{"compound": "barium mercury oxide (BaHgO2)", "space_group": "R-3m", "system": "(11-20)-oriented surface, 8.4-Å-thick slab", "method": "GGA-PBE", "E_vac − E_CBM [eV]": 1.94}
{"compound": "scandium indium oxide (ScInO3)", "space_group": "R3c", "system": "(11-20)-oriented surface, 8.0-Å-thick slab", "method": "vdW-DF-cx", "remark": "doubtful: it includes the strain energy of another functional's geometry", "surface energy σ [J m-2]": 1.52}
{"compound": "BN", "system": "Si substituting for B in a sheet, under +1.6% of biaxial strain in its plane, 1 in 16", "method": "DFT-LDA", "remark": "doubtful: it includes the strain energy of another functional's geometry", "substitution energy E_sub [eV]": 2.86}
{"compound": "Ge3Si3N8", "space_group": "Pm", "system": "neutral Ge vacancy (site 2 of 3), 42-atom cell", "method": "PBE+D3", "calculated widest DOS gap near the Fermi level EF [eV]": 2.385, "calculated ε(lowest unoccupied) − ε(highest occupied) [eV]": 0.000}
{"compound": "copper tin oxide (CuSnO2)", "space_group": "P4mm", "system": "atomically thin sheet, 4L", "method": "PBE+D3", "remark": "doubtful", "density of states within about 0.2 eV of the Fermi energy [states/eV per atom]": 0.397}
{"compound": "SnSiC2", "space_group": "P3m1", "system": "neutral C-on-Si antisite (site 1 of 3), 36-atom cell", "method": "PBE0@PBE", "calculated widest DOS gap near the Fermi level EF [eV]": 2.492, "calculated ε(lowest unoccupied) − ε(highest occupied) [eV]": 2.492}
{"compound": "BiTl2SbTe4", "space_group": "P-1", "system": "zinc replacing thallium (Zn_Tl), 1-in-8 replacement", "method": "GGA-PBEsol", "remark": "doubtful", "substitution energy E_sub [eV]": 1.03}
{"compound": "ordered Ge0.5Si0.5O2", "space_group": "P-421m", "system": "neutral germanium-on-silicon antisite defect (Ge_Si), pure-element reservoirs, 24-atom supercell", "method": "PBEsol+D3(BJ)", "remark": "doubtful: it includes the strain energy of another functional's geometry", "E_f [eV]": 3.03}
{"compound": "Mo6PtAl", "space_group": "Pm-3", "system": "Au substituting for Pt, 1 in 4", "method": "GGA-PBEsol", "substitution energy E_sub [eV]": 1.13}
{"compound": "ordered Ge0.5Si2.5N4", "space_group": "I-4", "system": "neutral germanium-on-silicon antisite defect (Ge_Si) (site 1 of 2), pure-element reservoirs, 56-atom supercell", "method": "r2SCAN+D3(BJ)-ATM", "remark": "doubtful: the cell isn't fully relaxed", "E_f [eV]": 2.60}
{"compound": "magnesium copper oxide (MgCu2O4)", "space_group": "C2/c", "system": "neutral magnesium monovacancy (V_Mg), 28 atoms/cell", "method": "r²SCAN", "total magnetization of the cell [μB]": 2, "largest single-site spin moment (m_max) [μB]": 0.288}
{"compound": "ordered W0.5Mo0.5B2", "space_group": "R3m", "system": "(11-20)-oriented surface, 4.5-Å-thick slab", "method": "GGA-PBE", "density of states within about 0.2 eV of the Fermi energy [states/eV per atom]": 0.251}
{"compound": "orthorhombic dibismuth triselenide", "system": "atomically thin sheet, 1 layer thick", "method": "HSE06@PBE", "calculated electronic band gap [eV]": 1.70, "experiment": "Bi2Se3 (tetradymite-type layered, R-3m): optical gap 0.52 eV (few layers, film, 6 layers, optical absorption)"}
{"compound": "Ga2AlBP4", "space_group": "P-42m", "method": "SCAN", "mixing energy relative to AlGa3P4 and AlB3P4 in the P-43m structure [meV atom⁻¹]": 64.25}
{"compound": "SnGeSi10", "space_group": "Cm", "method": "GLLB-SC", "calculated electronic band gap [eV]": 0.88}
{"compound": "ordered Ga0.5Al0.5", "space_group": "Pm", "system": "neutral aluminum monovacancy (V_Al) (next to 8 Al and 4 Ga), 32 atoms/cell", "method": "GGA-PBEsol", "average displacement of first-nearest-neighbor atoms away from the defect site [Å]": -0.063, "maximum change in position of a host atom [Å]": 0.144}
{"compound": "TiHfGe2O8", "space_group": "Immm", "system": "neutral oxygen monovacancy (V_O) (next to 2 Ge and 1 Hf), 36 atoms/cell", "method": "GGA-PBEsol", "average displacement of first-nearest-neighbor atoms away from the defect site [Å]": -0.025, "maximum change in position of a host atom [Å]": 0.689}
{"compound": "SnGe2STe2", "space_group": "Cm", "method": "HSE06@PBE", "calculated electronic band gap [eV]": 0.92}
{"compound": "Mg3Zn5O8", "space_group": "Amm2", "method": "PBE+rVV10L", "calculated widest DOS gap near the Fermi level EF [eV]": 1.472, "calculated ε(lowest unoccupied) − ε(highest occupied) [eV]": 1.472}
{"compound": "Zn2PBr", "space_group": "R3m", "method": "DFT-LDA", "formation energy [eV atom⁻¹]": -0.48}
{"compound": "Cd2ZnSTe2", "space_group": "P3m1", "system": "(11-20) surface, 6.5 Å film", "method": "HSE06@PBE", "calculated minimum direct band gap [eV]": 2.370}
{"compound": "HfSiTe (hafnium silicon telluride)", "space_group": "P4/nmm", "system": "(100)-oriented surface, 3.7-Å-thick slab", "method": "r²SCAN", "density of states within about 0.2 eV of the Fermi energy [states/eV per atom]": 0.794}
{"compound": "BaSbBr", "space_group": "Fdd2", "method": "PW91", "calculated electronic band gap [eV]": 0.00}
{"compound": "LiZnP (lithium zinc phosphide)", "space_group": "F-43m", "method": "GGA-PBE", "bulk modulus K [GPa]": 64}